First-principles data

LDA gives Mo₂SeTe₃ [P3m1, #156] a calculated band-gap energy of 0.6 eV. r2SCAN gives MoReSe4 [P-6m2] (remark: doubtful: it includes the strain energy of another functional's geometry) a ΔHf of -0.4 eV per atom. PET-OMat-S (machine-learned potential) predicts that CoPdNi₂ [R3m, #160] has a mean atomic volume of 12 Å³/atom. LDA predicts that SnHfSiO₆ [P2, #3] (-3% uniaxial strain along [010]) has a mean atomic volume of 20 Å³/atom. HSE06@PBE gives SnWO₅ [Pmn2₁, #31] (+3% uniaxial strain along [100]) a calculated minimum direct energy gap of 2.918 eV. MACE-MPA-0 (machine-learned potential) gives face-centered tetragonal In (remark: doubtful) a mean atomic volume of 27 Å³/atom. As measured, it has a volume of 25.49 Å³/atom (diffraction). PBEsol gives Pd [R-3m] an electronic density of states near the Fermi level (within about 0.2 eV) of 2.244 states/eV per atom and a Fermi velocity averaged over the Fermi surface of 2.355 10⁵ m/s. AM05 gives a sheet of SnGeSSe (remark: doubtful) an ionization potential (IP) of 4.6 eV. PBE predicts that ZrTa₂ [I4/mmm, #139] (+1.5% uniaxial strain along [001]) has a mean atomic volume of 20 Å³/atom. PBE gives GaAlP₂ [R3m, #160] (R3m order with 12% unlike pairs) a ΔHf of -0.5 eV per atom. LDA predicts that GaBNSb [P-6m2, #187] has a mean atomic volume of 18 Å³/atom. PBEsol gives CdZn2In2O6 [R3m] a cell length a of 3.453 Å, a c-axis lattice parameter of 43.08 Å, a mass density of 6.370 g/cm^3, an average nearest-neighbor distance of 2.043 Å, a minimum first-shell distance around In of 1.995 Å and a distance from In to its farthest first-shell neighbor of 2.244 Å. WC gives HfW3C2 [P63/mmc] (-2% biaxial strain in the (0001) plane) a calculated band-gap energy of 0.0 eV. rSCAN gives GaP [R-3m] a shear modulus (VRH average) of 55.90 GPa, a Hill Young's modulus EH of 137.1 GPa, a total energy per atom referenced to the zinc-blende (B3) structure of 149.3 meV atom⁻¹, a VRH Poisson's ratio of 0.227 and an estimated Vickers hardness (empirical correlation) of 8.441 GPa. As measured, GaP (F-43m) has a shear modulus of 55.3 GPa (isotropic average of measured elastic constants), a Young's modulus of 140 GPa, a Poisson's ratio of 0.31 (single crystal) and a Knoop hardness of 8.24 GPa. RPBE gives HgMg₂Se₃ [P-3m1, #164] (remark: without LO-TO splitting) a highest optical phonon frequency at Γ of 305 1/cm. PBE predicts that BaSrTi₂O₆ [Fm-3m, #225] (-3% uniaxial strain along [111]) has a hole effective mass (harmonic mean over directions) of 1.146 m_e.